Calculated properties

[r²SCAN] Ca₃Ga₃PtSi₂ [#189]: volume = 20 Å³ per atom
[r²SCAN+rVV10] Ba2CuO2Br [R-3m]: volume = 26 Å³ per atom; vs experiment: volume 25.94 Å³/atom (diffraction)
[r²SCAN] CsPb₂Pd [#63]: volume = 33 Å³ per atom
[r²SCAN] NiPt [#59]: volume = 13 Å³ per atom
[r²SCAN] AlSc₂Si₂ [#12]: volume = 18 Å³ per atom
[r²SCAN] FeP₄Ru₆ [#187]: volume = 13 Å³ per atom
[r²SCAN] Ca2Ir2GaAl [Ibam]: volume = 20 Å³ per atom
[r²SCAN] CuNiZr [#107]: volume = 15 Å³ per atom
[r²SCAN+rVV10] LiMnP₂S₆ [#15]: volume = 21 Å³ per atom
[r²SCAN] Cu₂NiZn [#25]: volume = 12 Å³ per atom; vs experiment: Cu2NiZn (P4/mmm): volume 12.01 Å³/atom (diffraction)
[r²SCAN+rVV10] Rb₆S₄Zn [#186]: volume = 32 Å³ per atom
[r²SCAN] Ca₃Mg₅ [#65]: volume = 29 Å³ per atom